DFT results

Formula; Symmetry; System; Functional; Remark; Result; observed
Hf₅In(101̄0) surface; P6̄2m; 14.1 Å thin film; BEEF-vdW; doubtful: it includes the strain energy of another functional's geometry; surface energy per unit area 2.20 J m⁻²; -
RbInP; C2/m; neutral indium vacancy, supercell of 36 atoms; r2SCAN; -; "average outward movement of the atoms coordinating the defect site 0.222 angstrom; largest displacement magnitude among host-lattice atoms 0.446 angstrom"; -
ZrPtZnIn(110) surface; F4̄3m; 4.6 Å thin film; HSE06; -; calculated energy gap 0.00 eV; -
ZrTiSi2; Pmn21; (100) surface, 3.7 Å film; PBEsol; -; "average nearest-neighbour interatomic distance 2.504 angstrom; slab thickness d between the centres of the outermost atoms 2.091 angstrom; shortest interatomic distance 2.392 angstrom"; -
Cs₂Ga₂As₂O; -; thin film exposing the (110) face, thickness ≈ 8 Å, indices referred to the ordered cell, K substituted for the outermost Cs; LDA; -; electron affinity χ 2.64 eV; -
Zr3Ta2AlC2; P3m1; -; HISS; -; near-Fermi-level density of states (DOS, window half-width ≈ 0.2 eV) 0.503 states/eV per atom; -
BaSr₂Pd₂(100) surface; Cmc2₁; 8.9 Å thin film; LDA; doubtful: it includes the strain energy of another functional's geometry; surface energy per unit area 0.85 J m⁻²; -
Ba₂SrReO₆; C2/m; -; MACE-MPA-0 (machine-learned potential); without LO-TO splitting; highest-frequency Γ mode without LO–TO splitting 736 1/cm; -
Sc₅As₃; P6₃/mcm; neutral scandium vacancy (8-fold site), supercell of 48 atoms; LDA; -; near-Fermi-level density of states (DOS, window half-width ≈ 0.4 eV) 0.772 states/eV per atom; -
Hg₃ZrS₂Cl₆; P2₁/c; gold atom occupying a mercury lattice site (site 1 of 2), substitution level 1/6; PBEsol; doubtful; "total spin moment per cell 0.333 μB; largest atomic spin magnetic moment 0.120 μB"; -
Ti₂NbMn₃; P4/mmm; -; BEEF-vdW; -; near-Fermi-level density of states (DOS, window half-width ≈ 0.4 eV) 1.053 states/eV per atom; -
V₂FeS₄; Pm; -; r2SCAN; -; "D_calc 4.178 g/cm^3; average nearest-neighbour interatomic distance 2.258 angstrom; lattice parameter a 8.765 angstrom; unit-cell edge length b 3.237 angstrom; unit-cell parameter c 9.103 angstrom; β (conventional cell) 118.3 °"; -
MnAlSi; P4/nmm; -; PBEsol; -; formation energy -0.35 eV/atom; -
Sr3SSe2; P-3m1; (11-20) surface, 4.3 Å film; LDA; doubtful: it includes the strain energy of another functional's geometry; surface energy per unit area 0.81 J m⁻²; -
AgBO2; I-42d; (110) surface, 8.2 Å film; PBEsol; -; surface energy per unit area 0.43 J m⁻²; -
ScAuIn(101̄0) surface; P6₃/mmc; 16.5 Å thin film; HSE06; -; calculated energy gap 0.00 eV; -
HfAuAl; P6̄m2; neutral aluminum antisite on the gold site, supercell of 36 atoms; WC; -; near-Fermi-level density of states (DOS, window half-width ≈ 0.4 eV) 0.487 states/eV per atom; -
Cs3KLi2Sb2; Pm; -; PET-MAD-S 1.6 (machine-learned potential); -; bulk modulus B0 13 GPa; -
HgMnO3; R-3; neutral O vacancy, 40-atom cell, from the pure elements; r2SCAN; -; E_form 2.13 eV; -
MgCd₂S₃(100) surface; Cmc2₁; 18.4 Å thin film; rVV10; doubtful: it includes the strain energy of another functional's geometry; surface energy per unit area 0.55 J m⁻²; -
AsP₃Se₆; Cm; -; rev-vdW-DF2; -; formation energy -0.01 eV/atom; -
Cu₂CdGeSTe₃(010) surface; Cm; 12.7 Å thin film; r2SCAN+D3(BJ); -; VBM depth below vacuum 5.12 eV; -
Zr₂Co₂Cu; P4/mbm; -; HSE12s; -; near-Fermi-level density of states (DOS, window half-width ≈ 0.2 eV) 0.747 states/eV per atom; -
MgWRh₂(110) surface; P4/mmm; 4.0 Å thin film; HSE06; doubtful: it includes the strain energy of another functional's geometry; surface energy per unit area 2.32 J m⁻²; -
CsRbAg₂HfSe₄; P2; neutral silver vacancy (site 1 of 2), supercell of 36 atoms; LDA; -; "calculated maximum gap around the Fermi energy 1.561 eV; calculated E_LUMO − E_HOMO 0.000 eV"; -
Mn2Rh4AlSi; P4/mmm; -; SOGGA; -; calculated energy gap 0.00 eV; -
LiAuH₂; R3̄m; -; rev-vdW-DF2; -; calculated energy gap 0.38 eV; -
CaAg₂GeF₈; Cmmm; neutral germanium antisite on the silver site, supercell of 24 atoms; N12; doubtful: the moment doesn't fit the electron count, so bands are partly filled on this k-mesh; "calculated maximum gap around the Fermi energy 1.582 eV; calculated E_LUMO − E_HOMO 0.000 eV"; -
Mn2CoPd2Ni3; Pmm2; -; r2SCAN+rVV10; -; "near-Fermi-level density of states (DOS, window half-width ≈ 0.4 eV) 0.605 states/eV per atom; spin polarization near EF -45.12 %; largest atomic spin magnetic moment 3.958 μB"; -
tetragonal CuCr₂O₄; I4₁/amd; -; r2SCAN+rVV10; -; "spin polarization near EF 99.77 %; largest atomic spin magnetic moment 2.458 μB"; ordered moment 2.61 μB (for Cr, the total of its ferrimagnetic and antiferromagnetic components, at 2 K, by neutron diffraction, on a powder)
Sc₂AsSe; P4/mmm; neutral arsenic antisite on the selenium site, supercell of 32 atoms; BEEF-vdW; -; near-Fermi-level density of states (DOS, window half-width ≈ 0.4 eV) 0.402 states/eV per atom; -
Rh₄NiIn₅(110) surface; P4/mmm; 6.6 Å thin film; r2SCAN; doubtful; near-Fermi-level density of states (DOS, window half-width ≈ 0.2 eV) 0.521 states/eV per atom; -